- Sr3CaHg (space group No. 8): r2SCAN volume 44.4 Å³/atom
- Pd8Te (space group No. 139): r²SCAN, harmonic root-mean-square displacement of Te along one axis at 298 K by r2SCAN 0.1045 Å
- manganese titanate (space group No. 161): r²SCAN+U largest atomic moment 4.16 μB, magnetisation 0.00 T, lead of parallel spins over the best other order -22 meV per magnetic atom; vs observed: ordered moment = 3.9 μB (for Mn, at 2 K, by neutron diffraction)
- Cd2GeS4 (space group No. 121): ensemble Monte Carlo (on r²SCAN's valleys corrected by HSE06) mean velocity of electrons over their first 50 nm at 20 kV/cm 0.39 10⁷ cm/s, drift velocity of electrons at 20 kV/cm 0.436 10⁷ cm/s
- alpha-molybdenum disilicide: linear response in r²SCAN electron-phonon coupling λ 0.09
- AcPt2Zn4 (space group P42/mnm): r2SCAN volume 18.2 Å³/atom
- nickel germanate (space group No. 227): r²SCAN+U free path beyond which half of the heat is carried at 600 K by the Boltzmann equation in r2SCAN+U 66.8 nm, share of the heat-carrying phonons' scattering that is by four-phonon collisions at 600 K by the Boltzmann equation in r2SCAN+U 7.0 %
- GeSi7 (space group No. 215), temperature: 300, mass of: Ge, mass: 28.1: Boltzmann equation in r²SCAN, with Ge's mass set to 28.1 share of the lattice thermal conductivity that is tunnelling between modes at 300 K by the Boltzmann equation in r2SCAN, with one element's mass changed 0.77 %, share of the heat-carrying phonons' scattering that is by four-phonon collisions at 300 K by the Boltzmann equation in r2SCAN, with one element's mass changed 7.6 %, free path beyond which half of the heat is carried at 300 K by the Boltzmann equation in r2SCAN, with one element's mass changed 532.2 nm, lattice thermal conductivity along a at 300 K by the Boltzmann equation in r2SCAN, with one element's mass changed 141.34 W/(m K), lattice thermal conductivity along b at 300 K by the Boltzmann equation in r2SCAN, with one element's mass changed 141.34 W/(m K), lattice thermal conductivity along c at 300 K by the Boltzmann equation in r2SCAN, with one element's mass changed 141.34 W/(m K)